First-principles data

Compound & Symmetry & Case & Method & Result & observed \\
\hline
trigonal Ga$_{2}$BP$_{3}$ & P3m1 & - & PBEsol & cell volume per atom 17.2 Å^3/atom & - \\
orthorhombic AuCuSn$_{8}$ & C222 & -1% uniaxial strain along [100] & r2SCAN & density of states N(E) averaged over approximately E$_{F}$ ± 0.2 eV 0.413 states/eV per atom & - \\
Al4TeSe2S & P3m1 & -0.75% biaxial strain in the (0001) plane & CHGNet 0.3.0+D3(BJ) (machine-learned potential) & elastic strain energy 0.749 meV per atom; average in-plane normal stress (+ tensile, − compressive) -0.637 GPa & - \\
β-Mo$_{2}$N & - & +2% uniaxial strain along [001] & PBEsol & density of states N(E) averaged over approximately E$_{F}$ ± 0.2 eV 0.661 states/eV per atom & - \\
Au$_2$Ge$_2$Nd & I4/mmm & - & rSCAN & enthalpy of formation -0.58 eV per atom & - \\
orthorhombic ordered Sn$_{0.5}$Ge$_{0.1}$Si$_{0.4}$ & Imm2 & -1% biaxial strain in the (001) plane & HSE06@PBE & computed energy gap 0.84 eV & - \\
trigonal Co$_{4}$Ag$_{3}$Al$_{7}$ & P3m1 & - & SevenNet-l3i5 (machine-learned potential) & cell volume per atom 14.8 Å^3/atom & - \\
rhombohedral ordered Al$_{0.5}$Ga$_{0.5}$P & R3m & - & PBE & G$_{H}$ 49.07 GPa; E$_{VRH}$ 122.1 GPa; elastic stiffness coefficient c$_{11}$ 153.8 GPa; elastic stiffness coefficient c$_{12}$ 47.29 GPa; elastic stiffness coefficient c$_{13}$ 37.86 GPa & - \\
trigonal Zn$_{6}$Se$_{5}$Te & P3m1 & - & r2SCAN & cell volume per atom 23.7 Å^3/atom & - \\
monoclinic SbP$_{4}$TaO$_{10}$ & Pc & - & HSE06@PBE & computed energy gap 2.86 eV & - \\
cubic Cs$_{2}$FeCdGe$_{6}$N$_{6}$ & Fm-3m & - & PBE & m$_{e}$* 0.61 mₑ & - \\
Ti8Mo4CN3 & P-3m1 & on the lattice of Zr8Mo4CN3 & PBEsol & density of states N(E) averaged over approximately E$_{F}$ ± 0.4 eV 1.148 states/eV per atom & - \\
tetragonal La$_{2}$FeAlO$_{6}$ & P4/mmm & - & PBE & density of states N(E) averaged over approximately E$_{F}$ ± 0.2 eV 0.277 states/eV per atom; spin polarization ratio near the Fermi energy -56.97 % & - \\
orthorhombic Hg$_{7}$S$_{6}$Se & Imm2 & - & Stillinger-Weber (force field) & G$_{H}$ 23.33 GPa; E$_{VRH}$ 62.58 GPa; Voigt-Reuss-Hill Poisson ratio ν$_{VRH}$ 0.341; aggregate compressional wave velocity V$_{P}$ 3.528 km s⁻¹; isotropic aggregate V$_{S}$ 1.732 km s⁻¹; elastic Debye temperature θ$_{D}$ 196.6 K & - \\
trigonal CdZn$_{3}$S$_{3}$Se & P3m1 & +1.5% biaxial strain in the (0001) plane & PET-OMat-S (machine-learned potential) & cell volume per atom 23.0 Å^3/atom & - \\
bcc In & - & - & PBE & density of states N(E) averaged over approximately E$_{F}$ ± 0.4 eV 0.480 states/eV per atom; relative energy vs. the R-3m polymorph 2.82 meV per atom & - \\
tetragonal Hf$_{2}$WC$_{3}$ & I4/mmm & - & optB86b-vdW & cell volume per atom 11.6 Å^3/atom & - \\
orthorhombic Pb$_{3}$HfZr$_{2}$S$_{9}$ & Cmmm & - & PBE & m$_{e}$* 0.30 mₑ & - \\
InGa3N4 & P3m1 & - & PBE & unit-cell edge length a 3.303 Å; c-axis length 10.83 Å; volumetric mass density 6.165 g/cm³; mean nearest-neighbour (NN) spacing 1.985 Å & - \\
orthorhombic Ca$_{3}$CdO$_{4}$ & Cmmm & -1.5% uniaxial strain along [100] & PBEsol & lowest optical phonon frequency at Γ (imaginary shown as negative) 114.7 cm⁻¹; ε$_{∞}$ (isotropic average) 4.288; n$_{avg}$ (long-wavelength limit, mean over directions) 2.071 & - \\
orthorhombic MoO$_{3}$ & Cmcm & - & PBE0 & computed smallest direct gap 2.570 eV & MoO3 (orthorhombic alpha-MoO3, Pnma): smallest direct gap = 3.2 eV (nanostructure, diffuse reflectance spectroscopy) \\
rhombohedral AgTaO$_{3}$ & R-3c & -1.5% uniaxial strain along [0001] & PBEsol & computed energy gap 1.74 eV & - \\
face-centered cubic Pt & - & - & PBE & density of states N(E) averaged over approximately E$_{F}$ ± 0.2 eV 1.890 states/eV per atom; Fermi velocity averaged over the Fermi surface 4.107 10⁵ m/s; G$_{H}$ 58.94 GPa; E$_{VRH}$ 164.0 GPa; elastic stiffness coefficient c$_{11}$ 311.9 GPa; elastic stiffness coefficient c$_{12}$ 220.4 GPa & shear modulus = 64.1 GPa, Young's modulus = 168 GPa (fcc), C11 = 347 GPa (fcc), C12 = 245.8 GPa (single crystal, 300 K, inelastic X-ray scattering) \\
hexagonal CoCu & P6$_{3}$/mmc & +1.6% uniaxial strain along [1-100], other dimensions held & PBE & density of states N(E) averaged over approximately E$_{F}$ ± 0.2 eV 0.992 states/eV per atom; Fermi velocity averaged over the Fermi surface 3.202 10⁵ m/s; spin polarization ratio near the Fermi energy -65.53 %; largest local spin magnetic moment μ$_{spin}$ 1.584 Bohr magnetons & - \\